Computed values

YB6 in Pm-3m | revTPSS | cell volume per atom: 10 A^3/atom
Mo6GaAs in No. 200, (001)-plane biaxial strain: +2%, cell clamped out of plane | PET-MAD-S 1.6 (machine-learned potential) | total energy per atom referenced to zero strain: 17.68 meV atom⁻¹ | average in-plane stress (σxx + σyy)/2 (tensile > 0): 9.534 GPa
Sr3Hf2ZrO9 in No. 123 | GGA-PBEsol | CBM effective mass: 0.50 m_0
SnSi3C4 in No. 215, -1.2% [111] uniaxial strain | GGA-PBEsol | computed smallest valence-to-conduction band gap at the same k-point: 1.712 eV
Ge3Sn in No. 115 | GGA-PBEsol | ΔHf: 0.0 eV/atom
trigonal tellurium in No. 152 | LDA (remark: without LO-TO splitting) | ω_max(Γ): 126 1/cm; vs measured: highest zone-centre phonon 142 cm⁻¹ (crystalline tellurium, Raman scattering)
Ga5Sb4Bi in No. 119, in the unit cell of In5Sb4Bi | GGA-PBEsol (remark: doubtful) | electronic density of states near the Fermi level (within about 0.2 eV): 0.120 states/eV per atom
InGaAs2 in P3m1 | PBEsol+D3(BJ) (remark: without LO-TO splitting) | ω_max(Γ): 257 1/cm
GaAl2Sb3 in P3m1 | HSE06@PBE | computed smallest valence-to-conduction band gap at the same k-point: 1.134 eV
LaYAl2O6 in No. 121, +0.8% (001) biaxial strain | GGA-PBEsol (remark: doubtful) | harmonic mean of the directional hole effective masses: 1.125 m_0
hcp chromium metal in No. 194 | GGA-PBE | electronic density of states near the Fermi level (within about 0.2 eV): 1.594 states/eV per atom | average vF: 3.106 10⁵ m/s | energy relative to the body-centred cubic (bcc) structure: 410.4 meV atom⁻¹
GaAl2N3 in No. 8 | B3LYP | computed smallest valence-to-conduction band gap at the same k-point: 4.975 eV; vs measured: GaAl2N3 (alloy, P63mc): band gap 4.87 eV (film, optical transmittance and reflectance)
ScIn2GaO6 in No. 187 | r²SCAN (remark: doubtful) | harmonic mean of the directional hole effective masses: 1.767 m_0
MnSe (manganese(II) selenide) in No. 194, ε = +1% along [0001], all other strain components zero | GGA-PBEsol (remark: without LO-TO splitting) | ω_max(Γ): 195 1/cm
LiIn in Fd-3m | r²SCAN | electronic density of states near the Fermi level (within about 0.2 eV): 0.171 states/eV per atom | average vF: 5.580 10⁵ m/s
Sc4AlN5 in C2/m, -1.5% biaxial strain in the (010) plane | PET-OMAD-S (machine-learned potential) | cell volume per atom: 10 A^3/atom
RbY2CuS4 in Cmcm | GGA-PBEsol | harmonic mean of the directional hole effective masses: 0.640 m_0 | GH: 33.99 GPa | E_VRH: 85.53 GPa
PtNiCu3 in No. 156 | SCAN (remark: doubtful) | electronic density of states near the Fermi level (within about 0.2 eV): 0.770 states/eV per atom
InAlPAs in No. 156, +0.5% (0001) biaxial strain | GFN1-xTB (tight binding) | cell volume per atom: 24 A^3/atom
NbTaTi2Si4 in Pmm2 | GGA-PBE | electronic density of states near the Fermi level (within about 0.2 eV): 0.550 states/eV per atom
Pb3ZrTi2O9 in No. 25, +1% (010) biaxial strain | r²SCAN (remark: doubtful) | CBM effective mass: 1.24 m_0
Cs in P63/mmc | PET-OMAD-S (machine-learned potential) | lowest ω_opt(Γ) (< 0 if imaginary): 22.74 1/cm
PbHfCO in No. 156, 1.5 GPa | rev-vdW-DF2 | volume change: -1.625 %
Sr2H2ClBr in No. 99, 16 GPa | GGA-PBEsol | static εr: 7